DFT results

| Formula | Space group | Case | experiment | Functional | Remark | Result |
|---|---|---|---|---|---|---|
| GaCu2Ag | P-6m2 | - | - | RPA@r²SCAN | - | formation energy 0.01 eV/atom |
| orthorhombic nickel germanide | Pnma | -3% axial strain in the [010] direction | NiGe (Pnma): resistivity 22 μΩ cm (film, 295 K) | r²SCAN | - | electrical resistivity at 300 K 11.6 μΩ·cm |
| TiZrSi2 | Pmn21 | - | - | HISS | - | density of electronic states g(E) within roughly 0.2 eV on either side of the Fermi level 0.172 states/eV per atom |
| GaInPSb | P3m1 | under biaxial strain of -1% in the (0001) plane | - | LAK | - | density of electronic states g(E) within roughly 0.2 eV on either side of the Fermi level 0.098 states/eV per atom |
| SrAl2S4 | I422 | -1.6% biaxial strain in the (110) plane | - | PBEsol+D3(BJ) | without LO-TO splitting | highest Γ-point phonon frequency 536 cm^-1 |
| fluorite thorium dioxide | - | - | band gap 5.5 eV (approximate) | HSE06 | - | calculated band gap 6.16 eV |
| Sr2N2H | C2/c | - | - | r²SCAN+SOC | - | calculated band gap 0.00 eV |
| AlBN2 | Pmc21 | +1% (001) biaxial strain, out-of-plane dimension fixed | - | r²SCANh | - | calculated minimum direct band gap 5.856 eV |